r2SCAN+rVV10 gives Pd33Se4 [Cmmm, orthorhombic] a calculated Eg of 0.00 eV. DFT (r2SCAN) gives the (111) surface plane of Ca2TaO4 [Pbca, orthorhombic] a work function Φ of 2.78 eV. DFT-PBEsol gives ordered Hf0.4Zr0.6Ge [R-3m, rhombohedral] a cell volume per atom of 19.6 A^3/atom. DFT (r2SCAN) gives Li4SrO [P4/nmm] a shear modulus of elasticity of 14 GPa and a modulus of elasticity in tension of 36 GPa. DFT (r2SCAN) gives Tl2GeO3 [Cmce, orthorhombic] a cell volume per atom of 19.0 A^3/atom. DFT (r2SCAN) gives K3Sr2Ca2Bi3F20 [Cmmm, orthorhombic] a calculated density of 4.89 g cm⁻³ and a cohesion energy of 4.51 eV/atom. DFT (r2SCAN) predicts that K8Na7RuC16 [Pm, monoclinic] has a calculated density of 2.15 g cm⁻³, a decomposition energy (negative if stable) of 227 meV/atom and a cohesion energy of 4.26 eV/atom. DFT (r2SCAN) gives the (010) surface plane of HfTaB3 [Cmcm, orthorhombic] a work function Φ of 4.16 eV. DFT (LDA) predicts that Ga7Ge9Te8 [R3m] has a formation enthalpy of -0.15 eV/atom. r2SCAN+rVV10 gives Lu2BiO2 [P-3m1, trigonal] a calculated density of 10.86 g cm⁻³, a decomposition energy (negative if stable) of 92 meV/atom, a cohesion energy of 6.31 eV/atom and a density of states at the Fermi level of 0.22 per eV per atom. DFT (r2SCAN) predicts that inverse Heusler Fe2CoGe has a largest local moment of 2.84 μ_B, a μ_0M_s of 1.49 T, an absolute DOS spin polarization at EF of 40 % and an energetic preference for ferromagnetism over the lowest-lying alternative ordering of 100 meV per magnetic atom. In the lab, Fe2CoGe (F-43m) shows a saturation moment per atom of 1.25 μB (polycrystal, 5 K, SQUID magnetometry at 5 T). hybrid DFT (HSE06) gives Ag2HgSiSe4 [I-4, tetragonal] a calculated Eg^dir of 1.41 eV and a calculated band-gap energy (incl. SOC) of 1.32 eV. r2SCAN+rVV10 predicts that Ba6RuSn2 [Fm-3m, cubic] has a magnetization M of 0.00 μ_B/atom. DFT (r2SCAN) gives K2MgB4N4H20 [I41/a] an elongation of the equilibrium morphology of 1.01, a flatness of the equilibrium crystal shape of 1, an area-weighted mean surface energy from the Wulff construction of 0.23 J m-2 and a formation energy of a 5-nanometer particle of -0.436 eV/atom. DFT (r2SCAN) gives Zr16Nb3N19 [R-3, rhombohedral] a calculated density of 7.39 g cm⁻³, a decomposition energy (negative if stable) of 47 meV/atom, a cohesion energy of 7.11 eV/atom and a density of states at the Fermi level of 0.33 per eV per atom. r2SCAN+U+rVV10 predicts that Mn3(SeO3)4 [P-1, triclinic] has a calculated density of 4.22 g cm⁻³ and a decomposition energy (negative if stable) of 42 meV/atom.